Calculated properties

| crystal | symmetry | case | theory | volume [Å³ per atom] | expt. |
|---|---|---|---|---|---|
| Al2Sn2O5 | P2_1 | - | r2SCAN+rVV10 | 12.9 | - |
| SrMo8O24 | Pm-3 | - | r2SCAN | 13.2 | - |
| alpha-aluminium sulphide | P6_1 | - | r2SCAN | 21.9 | - |
| CaTi2Te5 | P2/c | - | r2SCAN | 31.7 | - |
| AcPtPb | P6_3/mmc | - | r2SCAN | 28.5 | - |
| CrOs2Rh2 | R-3m | - | r2SCAN | 13.8 | - |
| FeRuO4 | P2_1/c | - | r2SCAN | 10.3 | - |
| MgMo2Se7 | P1 | - | r2SCAN+rVV10 | 22.7 | - |
| Hf2S5 | Pbcn | - | r2SCAN+rVV10 | 17.5 | - |
| Ta2PtSn3 | P2/m | - | r2SCAN | 22.8 | - |
| Cu5O4F | P2/c | - | r2SCAN | 11.1 | - |
| BiCuVO4(O2) | P2_1/c | - | r2SCAN+rVV10 | 12.8 | - |
| dimolybdenum trisulfide | Fmm2 | - | rev-vdW-DF2 | 19.5 | Mo2S3 (P21/m): volume = 16.48 Å³/atom (diffraction) |
| TiNb3Te6 | P6322 | - | r2SCAN+rVV10 | 25.2 | - |
| Mg2Ta2O5 | P-1 | - | r2SCAN | 11.3 | - |
| CaIrO4 | P2/c | - | r2SCAN | 12.8 | - |
| BaWF8 | Pmma | - | r2SCAN | 13.2 | - |
| IrTaO5 | Pnma | - | r2SCAN+rVV10 | 10.1 | - |
| SrC3 | P2_1/c | - | r2SCAN+rVV10 | 15.2 | - |
| Zr2GeN4 | Pbam | - | r2SCAN | 11.1 | - |
| Li7Au3Bi6 | I-43d | - | r2SCAN | 22.1 | - |
| WRu27Si26 | Pm-3m | - | r2SCAN | 12.5 | - |
| La2Cu2O5 | Pmmn | - | r2SCAN+U | 16.2 | La2Cu2O5 (Pbam): volume = 12.53 Å³/atom (diffraction) |
| BaNi3Se4 | P-1 | spin polarization neglected | r2SCAN | 20.9 | - |
| V2Mn2C3 | Cmcm | - | r2SCAN | 9.5 | - |
| La2MgCo4 | Cmmm | - | r2SCAN | 20.4 | - |
| BaAlSn3 | I4mm | - | r2SCAN | 29.8 | - |
| CsRbCu4F12 | Pmn2_1 | - | r2SCAN+rVV10 | 14.2 | - |
| Na2BeS2 | Ibam | - | HSE06 | 18.4 | - |
| CoAlCrBSe6 | R3 | - | r2SCAN | 19.0 | - |
| TiMo6Se8 | P-1 | - | r2SCAN | 20.8 | - |
| LaHfO | P3 | - | r2SCAN | 19.3 | - |